Formula; Symmetry; Case; Functional; Remark; Magnetic moment per atom [Bohr magnetons per atom]; experimental value
trigonal RbZnCrF6 (rubidium zinc chromium fluoride); P312, No. 149; -; DFT-PBEsol; -; 0.3; -
tetragonal FeNi5As (iron nickel arsenide); P4/mmm, No. 123; -; hybrid DFT (HSE06); -; 0.7; -
Chevrel-phase NpMo6Se8; -; +1.5% biaxial strain in the (0001) plane; DFT (r2SCAN); -; 0.3; -
UCo2Si2; Fmmm; -; PBEsol+SOC; -; 0.0; -
monoclinic C18H19Cl2FeN6O3S2; Cc, No. 9; -; rVV10; doubtful: the run may have ended in a false, metastable or unconverged electronic or spin state; 0.1; -
tetragonal GdMn2Si2 (gadolinium manganese silicide); I4/mmm, No. 139; -0.8% biaxial strain in the (001) plane; PBEsol+SOC; -; 2.1; unstrained GdMn2Si2 (tetragonal ThCr2Si2-type, I4/mmm): saturation moment per atom = 0.9 μB (5 K, vibrating sample magnetometry)
rhombohedral VPt2S6 (vanadium platinum sulfide); R-3, No. 148; spins alternating (10-10) planes; hybrid DFT (HSE06); -; 0.0; -
TaCo2In; P4/mmm; -; v2-sregTM; -; 0.5; -